crystal	symmetry	system	theory	result	expt.
HfZrTa2Si4	Pmm2, No. 25	-	r2SCAN	density 9.137 g cm⁻³; ⟨dNN⟩ 2.622 Å; unit cell dimension a 3.665 Å; unit-cell parameter b 7.499 Å; cell length c 4.919 Å; ⟨d⟩ from the Ta site to its 10 NNs 2.802 Å	-
Ni9Al3C	P4/mmm, No. 123	+2.4% biaxial strain in the (001) plane	PBE	unit cell dimension a 3.797 Å; cell length c 10.22 Å; density 7.000 g cm⁻³; ⟨dNN⟩ 2.243 Å; shortest Ni–neighbor distance in the first coordination shell 1.832 Å; largest Ni–ligand distance in the first coordination shell 2.685 Å	-
beta-GaS	P63/mmc	-	rev-vdW-DF2	Hill shear modulus 21.16 GPa; Young's modulus (Voigt–Reuss–Hill average) 52.75 GPa; elastic tensor component C11 109.6 GPa; elastic tensor component C12 28.16 GPa; elastic tensor component C13 9.97 GPa	C11 157 GPa (β, single crystal, Brillouin scattering), C12 33.4 GPa (Brillouin scattering by Polian et al.), C13 15 GPa (β, single crystal, Brillouin scattering)
Fe2PtNi2	R-3m, No. 166	-	r2SCAN	electronic density of states near the Fermi level (within about 0.2 eV) 0.811 states/eV per atom; spin polarization around the Fermi energy -64.85 %; largest local magnetic moment (spin contribution) 3.009 μB	-